When BeCdP4Pb2 (space group I-4) is calculated with PBE0, the calculated bandgap is 1.08 eV.
When AgMg2Sb (space group Fm-3m) is calculated with PET-MAD-S 1.6 (machine-learned potential), the softest optical mode frequency at q = 0 (negative if unstable) is 50.78 cm⁻¹.
When Li2MgRb2Se4Zn (space group C222) is calculated with DFT-PBEsol, the average electronic part of the relative permittivity is 4.758 and the isotropically averaged refractive index n(λ → ∞) is 2.181.
When Br5Cs2IZr (space group I4mm) is calculated with GW (G0W0@PBE), the calculated bandgap is 4.46 eV.
When AlMg3Y4 (space group P4/mmm) is calculated with DFT-HSE06 (remark: without LO-TO splitting), the highest Γ-point phonon frequency is 231 cm⁻¹.
We ran DFT-PBEsol on tricalcium tungstate (space group C2/m) and found that its Debye temperature from elastic constants is 469.1 K.
We ran r²SCAN+SOC on Ta4MoW5 (space group P4/mmm) and found that its calculated bandgap is 0.00 eV.
When GaOTi2 (space group R3m) is calculated with DFT-HSE06, the calculated bandgap is 0.00 eV.
When Ag2GaInO4 (space group P-3m1) is calculated with MACE-MPA-0 (machine-learned potential), the softest optical mode frequency at q = 0 (negative if unstable) is 35.27 cm⁻¹.
We ran PBEsol0 on As2Bi4SSe3 (space group Cm) and found that its calculated bandgap is 1.06 eV.
When Cd4Hg2S3Se2Te (space group C2) is calculated with DFT-HSE06, the calculated bandgap is 1.16 eV.
In experiments on unstrained Ga2S3 (Cc), the highest zone-centre phonon is 411 cm⁻¹ (powder, infrared spectroscopy). When gallium(III) sulfide (space group Imm2) (biaxially strained by -0.5% in the (001) plane) is calculated with DFT-PBEsol (remark: without LO-TO splitting), the highest Γ-point phonon frequency is 393 cm⁻¹.
We ran DFT-PBEsol on Ca6GeO2Si (space group Imm2) (P = 2 GPa) (remark: without LO-TO splitting) and found that its highest Γ-point phonon frequency is 405 cm⁻¹.
We ran DFT-HSE06 on HfO6Sc2Zn (space group R-3) and found that its calculated bandgap is 6.08 eV.
We ran r²SCAN+rVV10 on ZrTiN2O (space group C2/m) and found that its formation energy is -2.32 eV/atom.
As measured, unstrained Fe3Ge (Pm-3m) has an ordered moment of 2.2 μB (for Fe, by magnetisation measurements). We ran DFT-HSE06 on D03 Fe3Ge (under uniaxial strain of -2.4% in the [111] direction) and found that its density of states within about 0.2 eV of the Fermi energy is 0.364 states/eV per atom, its spin polarization near EF is -37.18 %, its largest atomic spin magnetic moment is 2.969 μ_B, its E_strained − E_unstrained is -43.57 meV atom⁻¹ and its axial stress under uniaxial loading (tensile positive) is 0.420 GPa.
We ran DFT-r2SCAN on BaCF (space group C2/m) (+1.2% biaxial strain in the (001) plane) and found that its low-frequency dielectric constant is 8.6.
We ran PET-MAD-S 1.6 (machine-learned potential) on LaNbS4 (space group P2/c) (remark: without LO-TO splitting) and found that its highest Γ-point phonon frequency is 429 cm⁻¹.
We ran r²SCAN+D3(BJ) on In2SeS (space group Cm) and found that its unit cell dimension a is 11.61 Å, its b-axis length is 4.025 Å, its c-axis lattice parameter is 4.641 Å, its volumetric mass density is 5.568 g/cm³, its average nearest-neighbor distance is 2.591 Å and its conventional unit cell angle β is 110.4 °.
When In2PdY3 (space group P-3m1) is calculated with DFT (LDA), the atomic volume is 23.3 Å³/atom.
We ran DFT (LDA) on Cd3HgS3Se (space group R3m) and found that its formation energy is -0.57 eV/atom.
We ran r²SCAN-L on Cu2Sc (space group P6/mmm) and found that its calculated bandgap is 0.00 eV.
We ran SOGGA11 on AlAs2Ga2N (space group Cm) and found that its formation energy is -0.31 eV/atom.
We ran PBEsol+D3(BJ) on BaCaOS (space group P6_3mc) and found that its isotropic shear modulus μ (Hill approximation) is 18.58 GPa, its modulus of elasticity (Hill average) is 50.37 GPa, its stiffness matrix element C11 is 82.43 GPa, its stiffness matrix element C12 is 47.12 GPa and its stiffness matrix element C13 is 49.69 GPa.
When Li4AgI5 (space group R3m) is calculated with DFT-PBEsol (remark: without LO-TO splitting), the highest Γ-point phonon frequency is 321 cm⁻¹.
When Cu3Mg2Sc (space group P4/mmm) is calculated with MACE-MPA-0 (machine-learned potential), the formation energy is -0.15 eV/atom.
When Bi2Ca2CsRb (space group P4mm) is calculated with BLYP (remark: doubtful), the low-frequency dielectric constant is 14.0.
When Al4InN5 (space group Imm2) is calculated with DFT-r2SCAN, the me* is 0.30 mₑ.
When Ga2OSc6 (space group Fm-3m) (using the Sc6Al2O cell parameters) is calculated with DFT-PBEsol, the density of states within about 0.2 eV of the Fermi energy is 0.994 states/eV per atom.
When Al2SSeTe (space group Cc) is calculated with DFT-HSE06, the calculated minimum direct band gap is 3.342 eV.
When Al2O3 (hR10, R-3c) is measured, the band gap is 8.7 eV (ceramic, >99% purity). We ran DD-r²SCANH on Rh2O3(II)-type alumina and found that its calculated minimum direct band gap is 9.460 eV.
We ran DFT-PBEsol on LuOsSi3 (space group I4mm) and found that its formation energy is -0.57 eV/atom.